Calculated properties

B1 NaF, at p = 1.5 GPa; GW (G0W0@PBEsol); calculated band gap: 10.83 eV [experiment: NaF (Fm-3m) at ambient pressure: band gap = 11.5 eV (approximate value)]
NbW2 [I4/mmm]; PET-OMAD-S (machine-learned potential); GH: 90.85 GPa; Hill-averaged Young's modulus: 242.2 GPa; elastic constant C11: 373.6 GPa; elastic constant C12: 179.5 GPa; elastic constant C13: 178.6 GPa; elastic constant C33: 354.9 GPa
zircon-type LaPO₄; PET-OMAD-S (machine-learned potential); volume per atom: 13.9 Å³/atom [experiment: LaPO4 (P21/c): volume = 12.74 Å³/atom (diffraction)]
CsCl-type PdCu; PBEsol; resistivity ρ at 300 K: 4.4 uOhm cm [experiment: resistivity = 5.48 μΩ cm (polycrystal, 295 K, resistometry)]